First-principles data

## K2HgSn (Cmcm)
r2SCAN results
total magnetic moment per atom: 0.00 μB per atom

## NaMo<sub>2</sub>O<sub>4</sub> (C2/m, No. 12)
r²SCAN+rVV10 results
B<sub>0</sub>: 118 GPa

## RuPd<sub>2</sub>Be<sub>3</sub> (P4/mmm, No. 123)
r2SCAN results
formation energy: -0.47 eV per atom

## MgCrO<sub>2</sub> (P2/c, No. 13)
r²SCAN+U results
calculated E<sub>g</sub>: 2.50 eV

## MnOCl (Pmmn)
r²SCAN+rVV10 results
remark: the magnetic order is undecided
total magnetic moment per atom: 1.33 μB per atom

## KScP<sub>2</sub>O<sub>6</sub> (P6<sub>3</sub>/mmc, No. 194)
r2SCAN results
total magnetic moment per atom: 0.00 μB per atom

## Ti<sub>2</sub>ReB<sub>3</sub> (Cmcm, No. 63)
r2SCAN results
shear modulus G: 225 GPa
E: 531 GPa

## Ba<sub>7</sub>O<sub>4</sub>I<sub>6</sub> (Cm, No. 8)
r²SCAN+rVV10 results
crystallographic density D<sub>x</sub>: 5.02 g/cm3
E<sub>coh</sub>: 4.55 eV per atom

## NaSnAs (P6<sub>3</sub>mc, No. 186)
HSE06 results
calculated E<sub>g</sub>: 0.59 eV
experimental value: band gap 0.65 eV (powder, diffuse reflectance)

## K<sub>3</sub>VAs<sub>2</sub> (Ibam, No. 72)
r2SCAN results
volume: 31.3 A^3/atom

## KMn<sub>2</sub>P<sub>2</sub> (Pnma, No. 62)
r2SCAN results
formation energy: -0.54 eV per atom

## MgZrF<sub>6</sub> (magnesium hexafluorozirconate) (Fm-3m, No. 225)
AFQMC on the volume (with the RPA's size correction and r²SCAN's curve) results
AFQMC atomic volume: 15.74 A^3/atom
B<sub>AFQMC</sub>: 82 GPa

## Ba<sub>2</sub>LaNiO<sub>5</sub> (Ima2, No. 46)
r²SCAN+U results
formation energy: -2.64 eV per atom

## beta-nickel pyroarsenate (C2/m, No. 12)
r²SCAN+U results
total magnetic moment per atom: 0.00 μB per atom

## KNiCoF<sub>6</sub> (P4<sub>2</sub>/mmc, No. 131)
r²SCAN+U results
max. atomic moment: 3.11 μB
volume magnetization μ<sub>0M</sub>: 0.00 T
ferromagnetic stabilization energy relative to the lowest competing magnetic order: -139 meV per magnetic atom

## Pd<sub>3</sub>Pt<sub>2</sub>Sb<sub>2</sub> (Ibam, No. 72)
r2SCAN results
crystallographic density D<sub>x</sub>: 13.16 g/cm3
energy relative to the most stable decomposition products: 27 meV per atom
E<sub>coh</sub>: 4.48 eV per atom
DOS(E<sub>F</sub>): 0.36 per eV per atom

## Ca5Mn3As2F10 (Cm)
r²SCAN+U results
formation energy: -3.21 eV per atom

## YAcSeS<sub>2</sub> (Pnma, No. 62)
HSE06 results
calculated minimum vertical gap between the valence and conduction bands: 1.64 eV

## LiB3O5 (C2221)
r2SCAN results
total magnetic moment per atom: 0.00 μB per atom

## KBaCrF<sub>6</sub> (P3m1, No. 156)
r²SCAN+U results
formation energy: -3.52 eV per atom

## Cs<sub>2</sub>Np<sub>2</sub>O<sub>7</sub> (I4/mmm, No. 139)
r2SCAN results
total magnetic moment per atom: 0.00 μB per atom

## Na<sub>2</sub>CuFe<sub>2</sub>O<sub>6</sub> (C2, No. 5)
r2SCAN results
total magnetic moment per atom: 0.00 μB per atom

## corundum-type V2O3 (R-3c)
r2SCAN results
B<sub>0</sub>: 198 GPa
experimental value: bulk modulus 170.4 GPa (α-Al2O3 type (trigonal), single crystal, 298 K, adiabatic, Hill average, ultrasonic pulse)

## Lu<sub>3</sub>O<sub>4</sub>Cl (R-3m, No. 166)
HSE06 results
calculated E<sub>g</sub>: 5.18 eV

## NaOsO3 (Im-3)
r2SCAN results
calculated E<sub>g</sub>: 0.64 eV
experimental value: NaOsO3 (Pnma): band gap 0.1 eV (extrapolated to 0 K, by optical conductivity)

## EuS (Pm-3m)
r2SCAN results
max. atomic moment: 6.88 μB
volume magnetization μ<sub>0M</sub>: 1.78 T
abs((N_↑ − N_↓)/(N_↑ + N_↓)) at E<sub>F</sub>: 100 %
ferromagnetic stabilization energy relative to the lowest competing magnetic order: 24 meV per magnetic atom
experimental value: EuS (Fm-3m): saturation magnetisation 1.488 T (low temperature, T to 0 K)

## CsK<sub>2</sub>Cd<sub>3</sub>As<sub>3</sub> (P6<sub>3</sub>/mcm, No. 193)
r²SCAN+rVV10 results
crystallographic density D<sub>x</sub>: 4.58 g/cm3
energy relative to the most stable decomposition products: 53 meV per atom
E<sub>coh</sub>: 2.26 eV per atom

## GdLuAl<sub>2</sub> (P4/mmm, No. 123)
r2SCAN results
total magnetic moment per atom: 1.79 μB per atom

## Ca<sub>2</sub>CrOsO<sub>6</sub> (R-3, No. 148)
r²SCAN+U results
crystallographic density D<sub>x</sub>: 6.20 g/cm3

## Sr<sub>2</sub>NiMnO<sub>5</sub> (P4/mmm, No. 123)
r2SCAN results
total magnetic moment per atom: 0.00 μB per atom

## MgMnGe (P4/nmm, No. 129)
r2SCAN results
volume: 17.5 A^3/atom
experimental value: volume 17.21 Å³/atom (diffraction)

## MgTe2 (P-421m)
rev-vdW-DF2 results
volume: 31.6 A^3/atom
experimental value: MgTe2 (Pa-3): volume 28.89 Å³/atom (diffraction)